{"formula": "GaB3N2P2", "case": "isolated sheet, -1% uniaxial strain in its plane, at right angles to a shortest lattice vector", "xc": "vdW-DF3-opt2", "remark": "doubtful", "electron affinity [eV]": 3.8}
{"formula": "RuIn2", "sg": "P4/mmm, #123", "xc": "PET-MAD-S 1.6 (machine-learned potential)", "bulk modulus [GPa]": 109}
{"formula": "ZrNbCAs", "sg": "P-3m1, #164", "xc": "r²SCAN", "volume [Å³ per atom]": 15}
{"formula": "Hf4Ru5Zn", "sg": "P4/mmm, #123", "xc": "PET-MAD-S 1.6 (machine-learned potential)", "volume [Å³ per atom]": 16}
{"formula": "Zr2Cr2AlC3", "sg": "P6_3/mmc, #194", "xc": "MACE-MPA-0 (machine-learned potential)", "formation energy [eV per atom]": -0.4}
{"formula": "K2NiF4", "sg": "I4/mmm", "expt.": "ordered moment = 2 μB (K2NiF4 type, for Ni)", "xc": "MS0", "remark": "not the ground state; doubtful: the run may have ended in a false, metastable or unconverged electronic or spin state", "largest spin moment on one atom [μB]": 0.619}
{"formula": "La2BiAs", "sg": "P4/mmm, #123", "case": "at 2 GPa", "xc": "r²SCAN", "density of states within about 0.2 eV of the Fermi level [states/eV per atom]": 0.064}
{"formula": "CdPd2Ag", "sg": "Fm-3m", "xc": "LDA", "density of states within about 0.2 eV of the Fermi level [states/eV per atom]": 0.242, "mean Fermi velocity [10⁵ m/s]": 8.514}
{"formula": "ZrGeO4 (zirconium germanate)", "sg": "I4_1/amd, #141", "xc": "HSE06", "calculated smallest direct gap [eV]": 6.367}
{"formula": "Sr2CdGeN", "sg": "P2_1/m, #11", "xc": "r2SCAN+D3(BJ)", "density of states within about 0.2 eV of the Fermi level [states/eV per atom]": 0.451}
{"formula": "Cd3STe2", "sg": "Imm2, #44", "case": "-3% biaxial strain in the (001) plane", "xc": "DD-RSH-CAM", "calculated band gap [eV]": 1.4}
{"formula": "C14H12Cl6Si2", "sg": "P-1, #2", "case": "at 0.5 GPa", "xc": "HSE06+D3", "lattice constant a [Å]": 6.301, "lattice constant b [Å]": 8.537, "lattice constant c [Å]": 9.361, "density [g/cm³]": 1.687, "mean distance to the nearest neighbour [Å]": 1.317, "shortest distance from H to its first shell of neighbours [Å]": 1.081}
{"formula": "Li8Pb", "sg": "I4/mmm, #139", "xc": "HSE12s", "density of states within about 0.2 eV of the Fermi level [states/eV per atom]": 0.322}
{"formula": "La2Cu2Ag", "sg": "Immm", "xc": "r²SCAN", "volume [Å³ per atom]": 22}
{"formula": "Y3Ru2Sn", "sg": "P4/mmm, #123", "xc": "HSE06", "lowest optical phonon at the zone centre (negative if imaginary) [cm⁻¹]": 73.13}
{"formula": "LaZnGeI", "sg": "R-3m, #166", "xc": "r2SCAN+D3(BJ)", "lattice constant a [Å]": 4.326, "lattice constant c [Å]": 42.94, "density [g/cm³]": 5.780, "mean distance to the nearest neighbour [Å]": 2.865}
{"formula": "Li3MgV2Pd18", "sg": "I4mm, #107", "xc": "SevenNet-0 (machine-learned potential)", "elastic constant C44 [GPa]": 52.11, "Poisson's ratio (Hill average)": 0.370, "longitudinal speed of sound in a polycrystal [km/s]": 4.332, "transverse speed of sound in a polycrystal [km/s]": 1.969, "elastic Debye temperature [K]": 268.1}
{"formula": "Ti2CuAl", "sg": "Pmmm", "case": "-1.5% biaxial strain in the (001) plane", "xc": "EAM (force field)", "remark": "doubtful: it relaxed to a cell whose proportions differ from the given one's by over 8%", "volume [Å³ per atom]": 16}
{"formula": "PtSi2O4", "sg": "P2_1/c, #14", "case": "-3% uniaxial strain along [100], other dimensions held", "xc": "rev-vdW-DF2", "remark": "doubtful", "hole mass (harmonic mean over directions) [m_e]": 0.685}
{"formula": "ScTa3O9", "sg": "Pnma, #62", "xc": "HSE12", "calculated smallest direct gap [eV]": 4.608}
{"formula": "Ta2Co2Ag", "sg": "P4/mbm, #127", "xc": "PET-OMat-S (machine-learned potential)", "shear modulus (Hill average) [GPa]": 71.08, "Young's modulus (Hill average) [GPa]": 189.2, "elastic constant C11 [GPa]": 254.3, "elastic constant C12 [GPa]": 142.5, "elastic constant C13 [GPa]": 152.9, "elastic constant C33 [GPa]": 279.5}
{"formula": "ZnSe (zinc selenide)", "sg": "R-3m, #166", "expt.": "ZnSe (F-43m): volume = 22.55 Å³/atom (diffraction)", "xc": "r2SCAN+D3(BJ)", "volume [Å³ per atom]": 25}
{"formula": "NaGaCr2O8", "sg": "C2/m, #12", "xc": "PET-MAD-S 1.6+D3(BJ) (machine-learned potential)", "remark": "without LO-TO splitting", "highest zone-center phonon [cm⁻¹]": 1008}
{"formula": "Ag2BiSbS2Cl4", "sg": "Amm2", "xc": "rev-vdW-DF2", "onset of strong absorption (10 per μm) [eV]": 2.247, "reflectance at 589 nm [%]": 31.56, "refractive index at 589 nm": 3.541, "extinction coefficient at 589 nm": 0.271, "refractive index at 193 nm": 1.462, "extinction coefficient at 193 nm": 1.473}
{"formula": "Si7C", "sg": "Pm", "case": "+1% biaxial strain in the (100) plane", "xc": "MACE-MPA-0 (machine-learned potential)", "volume [Å³ per atom]": 18}
{"formula": "SrCa2Pt9", "sg": "R-3m, #166", "case": "on the lattice of SrCa2Ni9", "xc": "WC", "density of states within about 0.4 eV of the Fermi level [states/eV per atom]": 0.427}
{"formula": "C8H9NS", "sg": "P-1, #2", "xc": "rVV10", "calculated band gap [eV]": 2.2}
{"formula": "SnS2 (tin disulfide)", "sg": "R-3m, #166", "case": "-2.4% uniaxial strain along [1-100]", "expt.": "unstrained SnS2 (P-3m1): band gap = 2.28 eV (single crystal, XPS and inverse photoemission)", "xc": "B1WC", "calculated band gap [eV]": 2.0}
{"formula": "SrO (strontium oxide)", "sg": "P6_3/mmc, #194", "case": "-2% biaxial strain in the (11-20) plane", "expt.": "unstrained SrO (rock-salt, Fm-3m): refractive index = 1.87 (at 589 nm)", "xc": "r²SCAN", "reflectance at 589 nm [%]": 10.84, "refractive index at 589 nm": 1.982, "extinction coefficient at 589 nm": 0.000, "refractive index at 193 nm": 1.916, "extinction coefficient at 193 nm": 1.137}
{"formula": "AgAlSiO4", "sg": "I-4, #82", "xc": "MACE-MPA-0 (machine-learned potential)", "volume [Å³ per atom]": 14}
{"formula": "Sr6CSeCl6", "sg": "P4/mmm, #123", "xc": "SevenNet-0 (machine-learned potential)", "shear modulus (Hill average) [GPa]": 18.01, "Young's modulus (Hill average) [GPa]": 46.53, "elastic constant C11 [GPa]": 85.52, "elastic constant C12 [GPa]": 13.23, "elastic constant C13 [GPa]": 13.03, "elastic constant C33 [GPa]": 85.49}
{"formula": "KHgN3O6", "sg": "R3, #146", "xc": "r²SCAN", "remark": "doubtful: two programs disagree under PBEsol", "calculated band gap [eV]": 1.7}